compound & symmetry & system & experiment & theory & computed electronic band gap [eV] \\
\hline
Cu$_2$CdGeSe$_2$Te$_2$ & C2 & - & - & HSE & 0.83 \\
WO$_3$ & P4/nmm & shear strain of +4.5% between the [100] and [001] directions & unstrained WO3 (γ, monoclinic I): band gap = 2.6 eV (298 K) & DFT-LDA & 0.36 \\
La2NiSb & Pnma & +1% uniaxial strain along [001] & - & HSE & 0.00 \\
Au$_6$CdPb & Pmm2 & - & - & PBEsol+D3(BJ) & 0.00 \\
ordered Cu$_2$Zn$_{0.5}$Hg$_{0.5}$GeSSe$_3$ & Cm & - & - & SCAN0 & 1.62 \\
C2H4P4 & Cc & - & - & HSEsol & 3.02 \\
MgScAl$_6$ & P4/mmm & under biaxial strain of -0.5% in the (001) plane & - & rev-vdW-DF2 & 0.00 \\
CeCo3B2 & P6/mmm & - & band gap = 0 eV (a metal, no gap) & r²SCAN & 0.00 \\
In2O3 & P63mc & at 12 GPa & In2O3 (Ia-3) at ambient pressure: band gap = 2.93 eV (single crystal, photoelectron spectroscopy) & DFT-LDA & 0.00 \\
BaCaGeS4 & P21/m & - & - & HSE & 3.50 \\
C$_{30}$H$_{12}$O$_4$ & P$\bar{1}$ & - & C30H12O4 (P-1): optical gap = 2.2 eV (film, UV-vis absorption onset) & DSH & 2.65 \\
TiCo$_4$Ga$_3$ & Pmmm & at the lattice parameters of MnCo$_4$Ga$_3$ & - & r²SCAN & 0.00 \\
Cu$_2$ZnI$_4$ & Fmm2 & - & Cu2ZnI4 (I-42m): band gap = 3.1 eV (film, optical absorption) & HSE & 3.07 \\
In$_6$WO$_{12}$ & R$\bar{3}$ & under biaxial strain of +0.8% in the (10$\bar{1}$0) plane & - & DD-RSH-CAM & 4.35 \\
Ga2AlF6 & C2/m & - & - & GGA-PBEsol & 0.00 \\
C7H6N4Se & P-1 & - & - & DFT-LDA & 1.75 \\
Sn4Se3Te & Cmmm & -1.2% biaxial strain in the (010) plane & - & r2SCANh & 0.22 \\
hcp Ru & P63/mmc & +0.75% uniaxial strain along [11-20] & unstrained Ru (hexagonal, P63/mmc): band gap = 0 eV (a metal, no gap) & HSE & 0.00 \\
SrVB$_4$ & P6/mmm & - & - & r²SCAN & 0.00 \\
ordered AlP$_{0.4}$As$_{0.4}$Sb$_{0.2}$ & C2 & - & - & DFT-LDA & 1.23 \\
Mn3FeGe2F12 & C2 & - & - & PBE0 & 4.67 \\
Ag$_2$SnPbTe$_4$ & Fmm2 & - & - & HSE & 0.67 \\
C$_3$H$_{12}$AlN & R3m & - & - & HSE06+D3 & 6.70 \\
CoV & Pm$\bar{3}$m & - & - & DFT-LDA & 0.00 \\